DFT results

C12H8Br2AuN4 [P-1, #2], at a pressure of 2.5 GPa by MS-PBEl (remark: doubtful: the average over energy may be far from the value at the Fermi level itself, and can even change the other way) -> density of states N(E) averaged over approximately EF ± 0.4 eV 0.104 states/eV per atom
zinc-blende CdS [F-43m, #216], shear strain of +2.25% between the [110] and [001] directions by LDA (VWN) -> hole conductivity effective mass (directional harmonic mean) 0.263 mₑ [expt.: unstrained CdS (P63mc): hole mass 0.8 m_e (300 K)]
MnCo3Ga2 [P-3m1, #164], +1.2% uniaxial strain parallel to [1-100] by PBEsol -> magnetic moment 0.72 μ_B/atom
α-PbO2-type SnO2 [Pbcn], +2.4% uniaxial strain along [001] by rigid-ion Morse (force field) -> volume 12.0 Å³/atom [expt.: unstrained SnO2 (P42/mnm): volume 11.92 Å³/atom (diffraction)]